Calculated properties

MACE-MPA-0 (machine-learned potential) run on Y4SbO4Cl (P2/m, monoclinic) finished: bulk modulus = 73 GPa
PBE run on TiVSi4 (Amm2, orthorhombic), +3.6% biaxial (001) strain at constant perpendicular cell length finished: density of states within about 0.2 eV of the Fermi level = 0.554 states/eV per atom
PET-OMAD-S (machine-learned potential) run on In2PN (R3m, rhombohedral) finished: volume = 20.2 Å³/atom
HSE06@PBE run on CdBi4Te7 (P-3m1, trigonal) finished: calculated band gap = 0.64 eV
PBE run on zincblende tantalum(IV) carbide finished: volume = 13.9 Å³/atom [experiment: TaC (Fm-3m): volume = 11.04 Å³/atom (diffraction)]
RPBE run on Pb2SSe (R-3m, rhombohedral) finished: calculated band gap = 0.43 eV [experiment: PbS0.5Se0.5 (alloy, Fm-3m): band gap = 0.33 eV (300 K)]
vdW-DF-cx run on Ta3NbC4 (Pmmm, orthorhombic) (remark: doubtful) finished: density of states within about 0.2 eV of the Fermi level = 0.314 states/eV per atom
PET-OMAD-S (machine-learned potential) run on SiGe (Pmma, orthorhombic), -1% equibiaxial strain in (010) (remark: without LO-TO splitting) finished: highest zone-center phonon = 489 cm-1 [experiment: Si0.5Ge0.5 (diamond-type random alloy, Fd-3m): highest zone-centre phonon = 490 cm⁻¹ (film, 300 K, Raman scattering)]
PBEsol run on WC-type hafnium(III) nitride finished: longitudinal speed of sound in a polycrystal = 5.750 km/s, transverse speed of sound in a polycrystal = 3.284 km/s, elastic Debye temperature = 478.2 K [experiment: HfN (B1, Fm-3m): Debye temperature = 421 K (calorimetric, computed per mole of metal atoms, not per mole of all atoms, low-temperature specific heat)]
PBEsol run on KLaTi2O6 (P4/mmm) finished: density = 5.187 g/cm³, mean distance to the nearest neighbour = 2.102 Å
PBEsol run on Cu3In5Sn3Sb (Amm2, orthorhombic) finished: volume = 23.3 Å³/atom
PBEsol run on TaNb2P3 (Cm), +1.5% shear strain between [001] and [010] finished: energy relative to the unstrained cell = 2.228 meV/atom, shear stress = 3.069 GPa